When Zr4RuAlC2 [P-6m2] (at 4 GPa) is calculated with DFT (r2SCAN), the lattice parameter along the a axis is 3.253 Å, the c is 14.03 Å, the crystallographic density D_x is 6.678 g/cm^3, the mean nearest-neighbour distance is 2.434 Å, the shortest Ru–X distance (X in the first shell) is 2.774 Å and the maximum first-shell bond length around ruthenium is 2.774 Å. When C4N5S3 [P-1] (at 1 GPa) is calculated with r²SCAN+D3(BJ), the lattice parameter along the a axis is 4.075 Å, the b-axis lattice constant is 8.271 Å, the c is 9.740 Å, the crystallographic density D_x is 2.311 g/cm^3, the mean nearest-neighbour distance is 1.427 Å and the shortest S–X distance (X in the first shell) is 1.618 Å. Experimentally, C4N5S3 (P-1) has a = 4.446, b = 8.407, c = 9.671 Å (single crystal, 293 K, single-crystal X-ray diffraction, on the paper's own axes). We ran DFT-PBEsol on Co4RhNiAl6 [Imm2] (uniaxial strain ∥ [001]: -0.5%) and found that its lattice parameter along the a axis is 4.045 Å, its b-axis lattice constant is 5.730 Å, its c is 12.09 Å, its crystallographic density D_x is 6.630 g/cm^3, its mean nearest-neighbour distance is 2.447 Å and its shortest Rh–X distance (X in the first shell) is 2.503 Å. When ScTi4Tl5 [P4/mmm] is calculated with DFT-PBEsol, the lattice parameter along the a axis is 3.076 Å, the c is 20.77 Å, the crystallographic density D_x is 10.63 g/cm^3 and the mean nearest-neighbour distance is 2.993 Å.